DFT results

Ga1 In3 Se2 Te2 (P3m1), uniaxially strained by -4.5% along [1$\bar{1}$00], zero transverse strain | r2SCAN+rVV10 | calculated electronic band gap: 0.93 eV
Cu1 Pt1 Sb1 (F$\bar{4}$3m) | SevenNet-l3i5 (machine-learned potential) | lowest zone-centre optic mode frequency (negative when imaginary): 109.7 1/cm
Co2 Ir1 (P3m1) | PBE | magnetization M: 0.00 μB/atom
HfZrO4 (P21/m), -2% biaxial strain in the (001) plane | PBEsol | strain energy: 9.374 meV atom⁻¹ | mean in-plane stress σ$_∥$ (positive = tensile): -6.809 GPa
Co1 Ti1 (Pm$\bar{3}$m) | WC | average volume per atom: 12.8 Å^3/atom
Al3 La1 Pt1 (I4mm) | PET-MAD-S 1.6 (machine-learned potential) | lowest zone-centre optic mode frequency (negative when imaginary): 73.34 1/cm
Nb1 O4 Ti1 (Cmmm) | PBEsol | formation enthalpy: -2.89 eV per atom
Bi2 Co1 Fe1 O6 (R3) | vdW-DF-cx (remark: doubtful: the gap is so narrow that the bands may be inverted) | reciprocal of the direction-averaged inverse hole effective mass: 0.871 m0
Fe1 Ni1 (C2/m), biaxial ε$_∥$ = +1.5%, (100) plane | PBE | average volume per atom: 11.6 Å^3/atom; vs experimental value: unstrained Fe1 Ni1 (P4/mmm): volume = 11.49 Å³/atom (diffraction)
Ga2 In1 N3 (R3), biaxial ε$_∥$ = -2.4%, (0001) plane | PBE0@PBE | calculated E$_g$ (direct): 2.440 eV
Ti2NbN3 (Pmmm), +1.5% shear strain between [001] and [010] | r2SCAN | DOS within ~0.4 eV of E$_F$: 0.427 states/eV per atom | strain energy: 1.019 meV atom⁻¹ | tangential stress: 2.162 GPa
Au1 Li1 Zn2 (Fm$\bar{3}$m) | PBE | bulk modulus B$_0$: 83 GPa
half-Heusler TaFeSb | WC | formation enthalpy: -0.33 eV per atom
Ge1 Se1 Sn1 Te1 (Pmm2), biaxial ε$_∥$ = +1.5%, (001) plane | LDA (remark: without LO-TO splitting) | maximum zone-center phonon frequency (no LO-TO splitting): 159 1/cm
Ba2 F2 Ga1 O4 Sc1 (I4/mmm), biaxial ε$_∥$ = +1%, (110) plane | WC | calculated electronic band gap: 3.21 eV
FeAs (P63/mmc) | PBE (remark: not the ground state) | DOS within ~0.2 eV of E$_F$: 0.950 states/eV per atom | Fermi-surface average of v$_F$: 3.062 10⁵ m/s | spin polarization P close to the Fermi level: -36.28 % | highest spin moment of any atom: 1.107 Bohr magnetons; vs experimental value: FeAs (orthorhombic MnP-type, Pnma): ordered moment = 0.5 μB (powder, for Fe, 12 K, neutron diffraction)